Task: estimate the DFT (PBEsol) result for a silver-for-zinc substitution in ZnMn$_3$O$_7$ [R$\bar{3}$] (1 in 4) (remark: not the ground state).
Answer: ΔE$_{sub}$ 3.4 eV

Q: What does DFT (r2SCAN) give for a phosphorus-for-oxygen substitution (2-fold site) in SrV$_3$O$_7$ [Pmmn] (1 in 28)?
A: The ΔE$_{sub}$ is 5.3 eV.

Q: What does DFT (PBEsol) give for a neutral vacancy on the oxygen sublattice (4-fold site) in BaMnS$_2$O$_8$ [R$\bar{3}$] (36-atom cell, from the pure elements)?
A: The E$_f$ is 3.0 eV.

Q: What does OFR2 give for BaSrSnBiO6 [F-43m]?
A: The theoretical electronic band gap is 0.0 eV.

Task: estimate the DFT (PBEsol) result for a (100)-oriented film of TaVMo (about 8 Å thick (on the ordered crystal's own axes), with Ti for the outermost V).
Answer: electronic DOS in a window of about ±0.2 eV centered on the Fermi energy 0.938 states/eV per atom

Q: What does r²SCAN+D3(BJ) give for NbV$_7$B$_8$ [C2] (remark: doubtful: it includes the strain energy of another functional's geometry)?
A: The formation energy per atom is -0.9 eV per atom.

Q: What does PET-MAD-S 1.6 (machine-learned potential) give for Rb$_4$HfTe$_4$ [I$\bar{4}$2m]?
A: The mean atomic volume is 46 Å3/atom.

Q: What does MACE-MPA-0 (machine-learned potential) give for Mg2ZnCd3SeSTe4 [Cm]?
A: The bulk elastic modulus is 40 GPa.

Q: What does DFT (PBEsol) give for Sr4SnSiO8 [F222]?
A: The ε$_s$ is 10.

Task: estimate the hybrid DFT (HSE06) result for Er1 H3 O3 [P6_3/m] (remark: not the ground state).
Answer: theoretical electronic band gap 5.6 eV

Q: What does DFT (r2SCAN) give for a neutral vacancy on the barium sublattice in BaCa$_3$Pd [Pm$\bar{3}$m] (40-atom cell, from the pure elements)?
A: The E$_f$ is 1.0 eV.

Q: What does DFT (r2SCAN) give for a (101)-oriented Co$_2$PdNi$_2$ surface [I4/mmm] (10.0 Å film)?
A: The surface energy is 2.2 J/m^2.

Task: estimate the DFT (r2SCAN) result for Zr6GaSb2 [P-62m].
Answer: mean atomic volume 22 Å3/atom

Task: estimate the hybrid DFT (HSE06) result for the (100) surface of LaOBr [P4/nmm] (12.3 Å film).
Answer: theoretical E$_g$ (direct) 4.997 eV
In the lab, bulk LaOBr (P4/nmm) shows a band gap of 5.35 eV (powder, diffuse reflectance).

Task: estimate the DFT (PBEsol) result for Ta substituting for Np (next to 4 O and 2 S) in Np4SO3 [Pm-3m] (6.25% Ta) (remark: doubtful).
Answer: electronic DOS in a window of about ±0.4 eV centered on the Fermi energy 1.997 states/eV per atom and spin polarisation of the electronic states near the Fermi level 72.80 %

Task: estimate the SCAN result for ordered In$_{0.5}$Ga$_{0.5}$AlSe$_3$ [Cm] (remark: doubtful).
Answer: direction-averaged hole mass m$_h$ (harmonic mean) 0.754 mₑ